How well do first-principles methods describe CsBiGeS4 (P21/c)?

### Volume
| source | value | notes |
|---|---|---|
| experiment | 28.72 Å³/atom | 153 K, diffraction |
| RPBE | 35.21 Å³/atom | calculated |
| optB88-vdW | 28.7 Å³/atom | calculated |
| rVV10 | 28.99 Å³/atom | calculated |
| optB86b-vdW | 28.19 Å³/atom | calculated |
| vdW-DF2 | 32.16 Å³/atom | calculated |
| LDA | 26.66 Å³/atom | calculated |
| PBE | 30.73 Å³/atom | calculated |
| HSE06 | 30.55 Å³/atom | calculated |
| r²SCAN | 29.73 Å³/atom | calculated |
| BLYP | 35.44 Å³/atom | calculated |
| PBEsol | 28.03 Å³/atom | calculated |
| SCAN | 29.4 Å³/atom | calculated |
| PBE0 | 30.49 Å³/atom | calculated |
| r²SCAN+rVV10 | 28.3 Å³/atom | calculated |